Benchmark for As2Se3 (P21/c)

### Density
| source | value | notes |
|---|---|---|
| HSE06+D3 | 5.42 g/cm³ | calculated |
| PBE+D3(BJ) | 5.338 g/cm³ | calculated |
| expt. | 4.85 g/cm³ | monoclinic, single crystal, 293 K |

### Formation energy
| source | value | notes |
|---|---|---|
| HSE06+D3 | -0.12 eV/atom | calculated |
| PBE+D3 | -0.101 eV/atom | calculated |
| SevenNet-0+D3(BJ) (machine-learned potential) | -0.128 eV/atom | calculated |
| PET-OMat-S+D3(BJ) (machine-learned potential) | -0.086 eV/atom | calculated |
| PBE+D3(BJ) | -0.089 eV/atom | calculated |
| SevenNet-l3i5+D3(BJ) (machine-learned potential) | -0.1 eV/atom | calculated |
| expt. | -86.11 kJ/mol, or -0.1785 eV/atom | formation enthalpy, powder, 298.15 K, fluorine combustion calorimetry |
| expt. | -85.9 kJ/mol, or -0.178 eV per atom | formation enthalpy, at 298 K, by fluorine combustion calorimetry |
| expt. | -102.5 kJ/mol, or -0.2125 eV/atom | formation enthalpy, monoclinic, 298.15 K |

### Volume
| source | value | notes |
|---|---|---|
| PET-OMat-S+D3(BJ) (machine-learned potential) | 24.43 Å³/atom | calculated |
| MACE-MPA-0+D3(BJ) (machine-learned potential) | 25.63 Å³/atom | calculated |
| SevenNet-l3i5+D3(BJ) (machine-learned potential) | 23.93 Å³/atom | calculated |
| PBE+D3 | 26.18 Å³/atom | calculated |
| HSE06+D3 | 23.72 Å³/atom | calculated |
| PET-MAD-S 1.6+D3(BJ) (machine-learned potential) | 26.15 Å³/atom | calculated |
| PBE+D3(BJ) | 23.94 Å³/atom | calculated |
| SevenNet-0+D3(BJ) (machine-learned potential) | 23.35 Å³/atom | calculated |
| expt. | 25.62 Å³/atom | diffraction |
| expt. | 25.93 Å³/atom | diffraction |